We ran PBEsol on monoclinic cadmium zinc sulfide (CdZn<sub>3</sub>S<sub>4</sub>) (space group Cm) and found that its B<sub>0</sub> is 72 GPa.

When Nb2W2CN (space group P4mm) is calculated with PBEsol, the B<sub>0</sub> is 316 GPa.

We ran PBEsol on Li (space group Im-3m) and found that its B<sub>0</sub> is 14 GPa. Experiment gives it a bulk modulus of 11.55 GPa (isothermal).

When zinc-blende GaSb (space group F-43m) is calculated with PBEsol, the B<sub>0</sub> is 52 GPa. As measured, it has a bulk modulus of 56.35 GPa (cubic, 298 K).

When TaVN (space group P3m1) is calculated with PET-OMat-S (machine-learned potential), the B<sub>0</sub> is 235 GPa.

We ran PBE on Mg8SnSi3 (space group Pm-3m) and found that its B<sub>0</sub> is 51 GPa.

When rock-salt CaSe (space group Fm-3m) (-1.2% biaxial strain in the (001) plane) is calculated with PBEsol, the B<sub>0</sub> is 57 GPa. In the lab, unstrained CaSe (Fm-3m) shows a bulk modulus of 51 GPa.

When Nb2WCN2 (space group P3m1) is calculated with PBEsol, the B<sub>0</sub> is 353 GPa.

When wurtzite AlN (-0.75% uniaxial strain along [11-20]) is calculated with PBEsol, the B<sub>0</sub> is 205 GPa. As measured, unstrained AlN (P63mc) has a bulk modulus of 201 GPa.

We ran PBEsol on GaAlP2 (space group P3m1) and found that its B<sub>0</sub> is 86 GPa.

We ran PBEsol on rhombohedral mercury cadmium sulfide (HgCdS<sub>2</sub>) (space group R3m) and found that its B<sub>0</sub> is 61 GPa.

We ran PET-OMAD-S (machine-learned potential) on face-centered cubic Pd (at 2 GPa) and found that its B<sub>0</sub> is 215 GPa. When Pd (Fm-3m) is measured, the bulk modulus is 190 GPa (powder, X-ray diffraction in a diamond anvil cell to 80 GPa).

When trigonal Ag-Cu-Ti compound AgCuTi<sub>2</sub> (space group P3m1) is calculated with EAM (force field), the B<sub>0</sub> is 105 GPa.

We ran SevenNet-0 (machine-learned potential) on hexagonal copper barium arsenide (CuBaAs) (space group P-6m2) and found that its B<sub>0</sub> is 49 GPa.

We ran LDA on tetragonal La-Pd-Pb compound LaPdPb<sub>2</sub> (space group P4/mmm) and found that its B<sub>0</sub> is 80 GPa.

We ran LDA on wurtzite BP (space group P6<sub>3</sub>mc) and found that its B<sub>0</sub> is 175 GPa. In experiments on BP (F-43m), the bulk modulus is 169 GPa.

We ran PBEsol on rhombohedral KSbO<sub>3</sub> (space group R-3) and found that its B<sub>0</sub> is 72 GPa.

When cubic indium gallium phosphide (In<sub>3</sub>GaP<sub>4</sub>) (space group P-43m) is calculated with PBEsol, the B<sub>0</sub> is 71 GPa.

When L12 AgPt3 (space group Pm-3m) is calculated with PBEsol, the B<sub>0</sub> is 241 GPa.

When trigonal Hf<sub>2</sub>TaC<sub>2</sub>N (space group P-3m1) is calculated with r²SCAN, the B<sub>0</sub> is 283 GPa.

When ScGaAl2N4 (space group P4mm) is calculated with PBEsol, the B<sub>0</sub> is 230 GPa.

When tetragonal thallium indium gallium selenide (Tl<sub>2</sub>InGaSe<sub>4</sub>) (space group I-42m) is calculated with PET-MAD-S 1.6 (machine-learned potential), the B<sub>0</sub> is 28 GPa.

When rock-salt LiH is calculated with PET-OMAD-S (machine-learned potential), the B<sub>0</sub> is 37 GPa. In the lab, it shows a bulk modulus of 33.8 GPa (polycrystal, 298 K, isothermal, 6Li isotope, Murnaghan fit, static compression).

When Ta2GeSi3 (space group P4mm) is calculated with PBEsol, the B<sub>0</sub> is 184 GPa.

When tetragonal InBP<sub>2</sub> (space group P-4m2) is calculated with LDA, the B<sub>0</sub> is 107 GPa.

When rhombohedral beryllium zinc selenide (BeZnSe<sub>2</sub>) (space group R3m) (+1.5% biaxial strain in the (0001) plane) is calculated with PBEsol, the B<sub>0</sub> is 65 GPa.

When cubic ruthenium aluminum silicide (Ru<sub>4</sub>Al<sub>3</sub>Si) (space group Im-3m) is calculated with PET-OMAD-S (machine-learned potential), the B<sub>0</sub> is 219 GPa.

We ran PBEsol on B1 ZrC and found that its B<sub>0</sub> is 237 GPa. Measurements on ZrC (Fm-3m) find a bulk modulus of 223 GPa (cubic, 293 K, polycrystal average from single-crystal data).

We ran PBEsol on cubic InB<sub>3</sub>N<sub>4</sub> (space group P-43m) (+1.5% biaxial strain in the (001) plane) and found that its B<sub>0</sub> is 259 GPa.

We ran PBEsol on rhombohedral scandium gallium nitride (ScGaN<sub>2</sub>) (space group R-3m) (+1% biaxial strain in the (0001) plane) and found that its B<sub>0</sub> is 205 GPa.

When fcc Ag (at 9 GPa) is calculated with PBEsol, the B<sub>0</sub> is 170 GPa. When Ag (Fm-3m) at ambient pressure is measured, the bulk modulus is 103.6 GPa (single crystal, from (C11+2C12)/3, ultrasonic).

We ran PBEsol on rock-salt AgCl and found that its B<sub>0</sub> is 57 GPa. Measurements on it find a bulk modulus of 43.9 GPa.